First-principles data

RPA@r2SCAN predicts that ZnPd3 (Fm-3m) has an enthalpy of formation of -0.35 eV atom⁻¹.
HSE06 hybrid DFT predicts that Cd2Mg3S5 (R3m) (remark: doubtful: it includes the strain energy of another functional's geometry) has an enthalpy of formation of -1.14 eV atom⁻¹.
HSE06 hybrid DFT predicts that ilmenite-type TiZnO3 (R-3) (-1% uniaxial strain along [0001]) has a calculated E_gap of 4.84 eV. Experimentally, unstrained TiZnO3 (R-3) has a band gap of 3.1 eV.
HSE06 hybrid DFT predicts that cubic AlK3F6 (started as Fm-3m) has a calculated lowest direct band-gap energy E_dir of 8.557 eV.
r2SCAN meta-GGA gives Ra2LaOsO6 (Fm-3m) (+3% biaxial strain in the (001) plane, other dimensions held) an absorption edge at α = 10 μm⁻¹ of 3.085 eV, a R(589 nm) of 17.29 %, a 589 nm refractive index of 2.424, an extinction coefficient at 589 nm of 0.002, a 193 nm refractive index of 2.553 and an extinction coefficient at 193 nm of 1.320.
HSE06 hybrid DFT gives GaCd2AgSe4 (Cm) (-1% biaxial strain in the (010) plane) a calculated lowest direct band-gap energy E_dir of 0.701 eV. As measured, unstrained GaCd2AgSe4 (Pmn21) has a band gap of 1.7 eV (293 K, optical absorption edge).
r2SCAN meta-GGA gives Ni2IrV2Si4 (P3m1) (-2% uniaxial strain along [0001]) a mean density of states in a window of roughly ±0.2 eV centred on E_F of 0.454 states/eV per atom, a near-E_F spin polarization of -0.69 % and a maximum local spin moment of 0.912 Bohr magnetons.
HSE03 predicts that Ti4W5 (P-3m1) (+1% biaxial strain in the (10-10) plane) has an average volume per atom of 16.2 Å³ per atom.